First-principles data

Calculations on CuO (No. 131) (+3% (100) biaxial strain) with vdW-DF-cx yield a volume of 11.2 Å³ per atom. As measured, unstrained CuO (C2/c) has a volume of 10.13 Å³/atom (diffraction). Calculations on C3Si5 (I-42m) with DFT-PBEsol yield a volume of 12.4 Å³ per atom. With MS1, we obtain for ordered Sc0.75Al0.25N (No. 65) a volume of 10.8 Å³ per atom. With HSEsol+SOC, we obtain for V4MoC4 (No. 87) a volume of 9.6 Å³ per atom. Calculations on AuAgIn3Sn (No. 25) (under 3 GPa pressure) with GAM yield a volume of 25.7 Å³ per atom. Calculations on ZrPdGe (No. 189) with hybrid DFT (HSE06) yield a volume of 17.1 Å³ per atom. With hybrid DFT (HSE06), we obtain for Sn2AlTaO6 (R-3) a volume of 12.0 Å³ per atom. With MACE-MPA-0 (machine-learned potential), we obtain for La2W4Pb3SiC2 (No. 107) a volume of 19.9 Å³ per atom.